First-principles data

We ran PW91 on CaPtF6 (R-3) and found that its average volume per atom is 16.2 Å^3/atom. Experiment gives CaPtF6 (R-3) a volume of 14.64 Å³/atom (diffraction).
We ran DFT (PBEsol) on Ta3Sn (P6_3/mmc) and found that its average volume per atom is 18.4 Å^3/atom. As measured, Ta3Sn (Pm-3n) has a volume of 18.36 Å³/atom (diffraction).
We ran DFT (r2SCAN) on antiperovskite La3InN ((001) in-plane biaxial strain of -2%) and found that its average volume per atom is 26.4 Å^3/atom. In experiments on unstrained La3InN (Pm-3m), the volume is 26.96 Å³/atom (diffraction).
When CdSiO3 (R32) is calculated with MACE-MPA-0 (machine-learned potential), the average volume per atom is 10.5 Å^3/atom. In experiments on CdSiO3 (P21/c), the volume is 12.62 Å³/atom (293 K, diffraction).